Simulation summary

r2SCAN+rVV10 run on AlGeSe (R-3m) finished: splitting between the top two valence bands at the VBM = 0.00 eV, closest approach in energy of the next band to the lowest conduction band in the vicinity of the CBM = 0.21 eV, smallest separation ΔE_min to the next band for near-edge hole states = 0.00 eV, average in-plane hole effective mass = 0.27 m_0
a calculation of effective masses (r2SCAN on HSE06+D3's structure, without spin-orbit coupling) run on LiTlSe (Pnma) finished: direction-averaged hole mass = 0.46 m_0, electron DOS mass = 0.64 m_0, m*e along the lightest axis = 0.24 m_0, electron effective mass in the heaviest direction = 0.67 m_0, energy separation to the next conduction band at the CBM = 0.00 eV, hole density-of-states effective mass = 0.88 m_0
HSE run on InS (Pnnm) finished: calculated minimum vertical gap between the valence and conduction bands = 2.54 eV [experiment: smallest direct gap 2.58 eV (orthorhombic, single crystal, 10 K, optical absorption)]
r2SCAN+rVV10 run on K3ZnH5 (I4/mcm) finished: mean atomic volume = 16.8 Å^3/atom [experiment: volume 17.83 Å³/atom (diffraction)]